CeFe2Zn3 in P6/mmm | MS-B86bl (remark: doubtful) | average DOS within approximately ±0.4 eV of the Fermi level 1.442 states/eV per atom | largest atomic spin magnetic moment 2.476 μB
orthorhombic SnPtS₂Te₂ in Imm2, #44, uniaxial strain ∥ [010]: -2% | WC | average DOS within approximately ±0.4 eV of the Fermi level 0.238 states/eV per atom
tetragonal MnN in I4/mmm, #139, +2% (100) biaxial strain | LDA | average DOS within approximately ±0.4 eV of the Fermi level 0.707 states/eV per atom | largest atomic spin magnetic moment 2.769 μB; vs experiment: unstrained MnN (theta-MnN, tetragonally distorted NaCl type, I4/mmm): ordered moment 3.3 μB (for Mn, 300 K, neutron powder diffraction)
monoclinic FeIr₂ in P2₁/m, #11 | PBEsol | average DOS within approximately ±0.4 eV of the Fermi level 1.089 states/eV per atom | largest atomic spin magnetic moment 2.228 μB